SevenNet-0 (machine-learned potential) gives Mg2TlAlI8 (space group Cmmm) an enthalpy of formation of -0.88 eV per atom.

DFT-PBEsol gives TaNbSi$_{2}$ (space group No. 123) an enthalpy of formation of -0.17 eV per atom.

rev-vdW-DF2 gives ZrHf$_{4}$Se$_{10}$ (space group No. 164) (biaxially strained by -2.4% in the (0001) plane) a volume of 24.2 Å3/atom.

DFT-PBE predicts that InSc$_{3}$N$_{4}$ (space group No. 221) (remark: doubtful) has an average high-frequency dielectric constant of 11.66 and a zero-frequency electronic refractive index (directional average) of 3.415.

CHGNet 0.3.0 (machine-learned potential) gives AlBP$_{2}$ (space group No. 6) (+1% axial strain in the [001] direction) an energy difference ΔE with respect to the unstrained lattice of 0.510 meV/atom and a uniaxial stress (tension positive) of 0.917 GPa.

GFN1-xTB (tight binding) gives rock-salt vanadium monocarbide a volume of 8.8 Å3/atom. As measured, it has a volume of 9.14 Å³/atom (diffraction).

EAM (force field) predicts that Ni$_{3}$Pt$_{2}$Co$_{3}$ (space group No. 115) has a bulk elastic modulus of 200 GPa.

DFT-PBE predicts that Ti$_{3}$W$_{4}$ZrSi$_{8}$ (space group No. 6) (-0.75% axial strain in the [100] direction) has a cell parameter a of 6.068 Å, a b-axis lattice constant of 4.019 Å, a length of lattice vector c of 9.779 Å, a ρ$_{calc}$ of 8.320 g cm⁻³, an average nearest-neighbour interatomic distance of 2.529 Å and a shortest Si–X distance (X in the first shell) of 2.493 Å.